Formula & Symmetry & System & Method & Remark & Result & experiment \\
\hline
trigonal Li1 O2 Rb1 Zn1 & #156 & with the lattice vectors of KLiZnO2 & DFT-PBEsol & without LO-TO splitting & highest phonon wavenumber at q = 0 (without LO–TO splitting) 583 cm⁻¹ & - \\
monoclinic As2 O6 Sr1 & #12 & - & r²SCAN+D3(BJ)-ATM & - & lowest optical phonon frequency at Γ (imaginary shown as negative) 108.9 cm⁻¹; relative permittivity εr (electronic contribution, averaged over directions) 3.475; direction-averaged n(0) 1.864 & - \\
AgIn2Ga3S4Se4 & P2 & - & DFT-r2SCAN & - & effective mass of electrons 0.19 mₑ & - \\
orthorhombic Ge1 V5 & #65 & - & DFT-PBEsol & without LO-TO splitting & highest phonon wavenumber at q = 0 (without LO–TO splitting) 328 cm⁻¹ & - \\
hexagonal In2 Ni1 Zr6 & #189 & - & PET-OMat-S (machine-learned potential) & - & cell volume per atom 22 Å³ per atom & - \\
tetragonal Hg4 S5 Zn1 & #119 & - & DFT-PBEsol & - & isotropic shear modulus μ (Hill approximation) 18.16 GPa; Young's modulus E in the Hill approximation 49.75 GPa; elastic constant C11 92.32 GPa; elastic constant C12 39.50 GPa; elastic constant C13 57.26 GPa; elastic constant C33 79.05 GPa & - \\
trigonal Al1 As2 Ga1 & #156 & +1% isotropic strain within the (0001) plane & PBEsol on HSE06 bands+SOC & - & directionally averaged electron mobility at 300 K 3666 cm² V⁻¹ s⁻¹; mean μe in the strained plane at 300 K 4255 cm² V⁻¹ s⁻¹; electron mobility perpendicular to the strained plane at 300 K 2486 cm² V⁻¹ s⁻¹; 300 K hole mobility μp, avg. over crystal directions 285.3 cm² V⁻¹ s⁻¹; mean in-plane hole mobility at 300 K (plane of strain) 338.9 cm² V⁻¹ s⁻¹ & - \\
rhombohedral Hg3 Se1 Te3 Zn1 & #160 & - & DFT-PBEsol & - & cell volume per atom 31 Å³ per atom & - \\
LaPdIrGe2 & I-4m2 & on the lattice of LaCoIrGe2 & DFT-PBEsol & - & electronic density of states near the Fermi level (within about 0.2 eV) 0.688 states/eV per atom; Drude plasma energy ħω_p averaged over directions 3.691 eV; ħω_p,ab 3.415 eV; ħω_p,c 4.190 eV; mean ρ0 × λ over crystal directions 13.80 10⁻¹⁶ Ω m²; (ρλ)_ab 13.69 10⁻¹⁶ Ω m² & - \\
trigonal Al2 C1 & #164 & - & DFT-PBEsol & - & formation enthalpy 0.0 eV atom⁻¹ & - \\
MgZrGa2 & P4/mmm & - & DFT-PBEsol & - & theoretical band gap 0.0 eV & - \\
trigonal Ge2 Sn1 Ta3 & #156 & - & r²SCAN+SOC & - & theoretical band gap 0.0 eV & - \\
PdAl2Se4 & P-42m & - & DFT-r2SCAN & - & cell volume per atom 24 Å³ per atom & - \\
tetragonal Al5 P4 Sb1 & #82 & - & PET-OMat-S (machine-learned potential) & - & B0 74 GPa & - \\
tetragonal F2 Fe1 O2 Sr2 & #139 & - & DFT-r2SCAN & - & electronic density of states near the Fermi level (within about 0.2 eV) 0.093 states/eV per atom; degree of spin polarisation around EF -42.97 %; maximum spin magnetic moment on a single atom 3.358 Bohr magnetons & - \\
trigonal Lu2 N3 Zr1 & #164 & with the lattice vectors of Y2ZrN3 & mBEEF & - & electronic density of states near the Fermi level (within about 0.2 eV) 0.175 states/eV per atom & - \\
monoclinic Be2 Hg4 Se5 Te1 & #8 & -1.5% isotropic strain within the (001) plane & DFT-r2SCAN & without LO-TO splitting & highest phonon wavenumber at q = 0 (without LO–TO splitting) 501 cm⁻¹ & - \\
Sc3ZnGa2 & P4/mmm & - & DFT-HSE06 & - & formation enthalpy -0.6 eV atom⁻¹ & - \\
monoclinic C1 Hg1 N2 & #14 & +1.5% isotropic strain within the (010) plane & r²SCAN+rVV10 & - & theoretical band gap 2.3 eV & - \\
tetragonal Cd1 Ga6 Zn1 & #123 & - & WC & - & electronic density of states near the Fermi level (within about 0.2 eV) 0.359 states/eV per atom & - \\
cubic Ba2 Li1 O6 Ti1 & #225 & with the lattice vectors of LiBa2RuO6 & DFT-PBEsol & - & degree of spin polarisation around EF -98.52 % & - \\
monoclinic Al1 As4 B1 Ga1 In1 & #6 & - & DFT (LDA) & - & cell volume per atom 21 Å³ per atom & - \\
trigonal C1 N2 Nb2 Ti1 & #164 & - & DFT (LDA) & - & theoretical band gap 0.0 eV & - \\
orthorhombic Al1 Cd2 N1 O2 & #36 & - & DFT-PBEsol & doubtful & relative permittivity εr (electronic contribution, averaged over directions) 5.604; direction-averaged n(0) 2.367 & - \\
orthorhombic As1 In5 P4 & #44 & - & DFT-r2SCAN & - & theoretical minimum direct band gap 0.794 eV & - \\
orthorhombic Ag1 Co1 Ir1 Ni1 & #25 & +1% uniaxial strain parallel to [010] & DFT-r2SCAN & - & electronic density of states near the Fermi level (within about 0.2 eV) 0.921 states/eV per atom; average Fermi velocity 2.647 10⁵ m/s; degree of spin polarisation around EF -55.08 %; maximum spin magnetic moment on a single atom 2.155 Bohr magnetons; strain energy 1.135 meV atom⁻¹; σ_uniaxial (tensile > 0) 2.391 GPa & - \\
cubic Ba1 In1 Sr1 & #216 & - & MS-B86bl & - & formation enthalpy -0.2 eV atom⁻¹ & - \\
NbFeAs & F-43m & - & DD-RSH-CAM & - & theoretical band gap 1.2 eV & - \\
rhombohedral Cl6 In2 Pb1 & #146 & - & PET-MAD-S 1.6 (machine-learned potential) & - & cell volume per atom 29 Å³ per atom & - \\
trigonal B3 Ga1 N4 & #156 & - & r²SCAN+D4 & doubtful: it includes the strain energy of another functional's geometry & formation enthalpy -0.9 eV atom⁻¹ & - \\
tetragonal LaVO4 & - & +2% uniaxial strain parallel to [001] & SCAN0 & - & theoretical band gap 5.5 eV & unstrained LaVO4 (monoclinic monazite, P21/c): band gap 3.4 eV (powder, 300 K, diffuse reflectance) \\
CdP2 & Pna21 & - & DFT-PBEsol & - & isotropic shear modulus μ (Hill approximation) 29.59 GPa; Young's modulus E in the Hill approximation 76.85 GPa; isotropic Poisson ratio (VRH) 0.298; longitudinal acoustic velocity (polycrystalline average) 4.940 km/s; S-wave velocity of the polycrystalline material 2.648 km/s & - \\